crystal & symmetry & system & theory & conduction band minimum below the vacuum level [eV] & measured \\
\hline
InGaPAs(100) slab & Pmn21, #31 & 6.2 Å thin film & HSE06@PBE & 4.40 & - \\
Ga3Al3As2PSb3(10-10) slab & P31m, #157 & 6.3 Å thin film & PBEsol+D3 & 4.69 & - \\
w-BN & P63mc & (10-10) surface, 15.5 Å film & DFT (PBE) & 2.59 & BN (cubic, F-43m): electron affinity -0.3 eV \\
cubic zinc telluride(110) slab & - & 13.1 Å thin film & HSE06@PBE & 3.21 & ZnTe (zincblende, F-43m): electron affinity 3.53 eV \\
alpha-tin monoxide & - & 2D sheet, 2 layers thick & PBE+D3(BJ) & 3.52 & SnO (P4/nmm): electron affinity 3.8 eV (printed film about 4 nm thick, UPS) \\
In2NP(11-20) slab & P3m1, #156 & 5.7 Å thin film & DFT (PBE) & 4.43 & - \\
orthorhombic germanium monosulfide & Pnma, #62 & 2D sheet, 2 layers thick & rev-vdW-DF2 & 3.70 & GeS (Pnma): electron affinity 4.11 eV (photoemission ionisation energy minus band gap) \\
tetragonal hafnia(100) slab & - & 5.3 Å thin film & DFT (LDA) & 2.38 & HfO2 (phase not stated): electron affinity 2.5 eV \\
In3AsSb2(11-20) slab & P3m1, #156 & 4.5 Å thin film & revPBE & 3.32 & - \\
cesium hexafluoroantimonate(11-20) slab & R-3, #148 & 7.6 Å thin film & DFT (PBE) & 3.83 & - \\
GaAl3O6(11-20) slab & R-3, #148 & 7.3 Å thin film & DFT (PBE) & 4.20 & - \\
α-germanium selenide & - & 2D sheet, 3 layers thick & DFT (PBE) & 3.61 & GeSe (Pnma): electron affinity 4.27 eV (ionisation energy less the band gap) \\
gamma-indium monoselenide & - & 2D sheet, 2 layers thick & PBE+D3(BJ) & 4.60 & InSe (layered, R3m): electron affinity 4.45 eV (few layers) \\
lead(II) iodide & - & 2D sheet & r2SCAN+rVV10 & 3.67 & - \\
lonsdaleite silicon(0001) slab & - & H-terminated 15.9 Å slab & DFT (PBEsol) & 3.69 & - \\
Nb2S5 & C2 & (100) surface, 11.7 Å film & DFT (r2SCAN) & 5.68 & - \\